C6Cl6 (P21/c): theory against experiment

### Formation energy
| source | value | notes |
|---|---|---|
| HSE06+D3 | -0.107 eV/atom | calculated |
| r2SCAN+D3(BJ) | -0.162 eV/atom | calculated |
| r2SCAN+D3(BJ)-ATM | -0.163 eV/atom | calculated |
| rVV10 | -0.188 eV/atom | calculated |
| PET-MAD-S 1.6+D3(BJ) (machine-learned potential) | -0.159 eV/atom | calculated |
| r2SCAN+rVV10 | -0.131 eV/atom | calculated |
| measured | -127.6 kJ/mol, or -0.1102 eV/atom | formation enthalpy, 298 K, quoted from CRC Handbook |

### Bulk modulus
| source | value | notes |
|---|---|---|
| r2SCAN+rVV10 | 13 GPa | calculated |
| r2SCAN+D3(BJ) | 11.17 GPa | calculated |
| rVV10 | 14.84 GPa | calculated |
| PET-MAD-S 1.6+D3(BJ) (machine-learned potential) | 11.04 GPa | calculated |
| measured | 8.4 GPa | experimental value quoted from Vaidya and Kennedy 1971 |